Calculated properties

We ran rigid-ion Morse (force field) on TiSn₂Si₃O₁₂ (P2, monoclinic) (+1% biaxial strain parallel to (100)) and found that its strain energy per atom is 0.441 meV/atom and its mean in-plane stress σ∥ (positive = tensile) is 0.426 GPa.
When In₂GaAlS₆ (P6̄m2, hexagonal) (under 3 GPa pressure) is calculated with PBEsol, the me* is 0.12 m_0.
We ran revPBE+D3 on NaRb₃H₄ (C2, monoclinic) and found that its me* is 0.53 m_0.
When In₂PSb (R3̄m, rhombohedral) is calculated with PET-OMat-S (machine-learned potential), the volume is 25.1 Å3/atom.
We ran PBE+D3 on BiSb₃SeTe₅ (R3m, rhombohedral) (uniaxial strain ε = +1.5% along [11̄00]) (remark: doubtful: the gap is so narrow that the bands may be crossed or inverted) and found that its theoretical E_gap is 0.08 eV.
When magnesium telluride (Fm3̄m, cubic) (uniaxial strain ε = -2% along [111]) is calculated with LDA, the theoretical direct gap Eg,dir is 2.115 eV. Measurements on unstrained MgTe (F-43m) find a band gap of 3.67 eV (2 K).
When Zr₂SSe₃ (P3̄m1, trigonal) is calculated with PBE+D3(BJ) (remark: without LO-TO splitting), the highest Γ-point phonon frequency is 320 cm⁻¹.
When Ta2Nb3C2N3 (Amm2) (+2.4% biaxial strain in the (001) plane) is calculated with r2SCAN, the DOS near EF (about ±0.2 eV) is 0.501 states/eV per atom, the strain energy per atom is 26.75 meV/atom and the mean in-plane stress σ∥ (positive = tensile) is 15.72 GPa.
We ran r2SCAN on CdZn (P6̄m2, hexagonal) (remark: doubtful: it includes the strain energy of another functional's geometry) and found that its formation enthalpy is 0.12 eV atom⁻¹.
We ran PET-OMAD-S (machine-learned potential) on AgInGa2C2 (P-3m1) (at 3 GPa) and found that its volume is 15.2 Å3/atom.
We ran r2SCAN on Sc2YN3 (I4/mmm) (remark: doubtful: it includes the strain energy of another functional's geometry) and found that its formation enthalpy is -2.08 eV atom⁻¹.
We ran PBE on TlAlTi₂S₆ (Pmm2, orthorhombic) (remark: doubtful: it relaxed to a cell whose proportions differ from the given one's by over 8%) and found that its volume is 27.3 Å3/atom.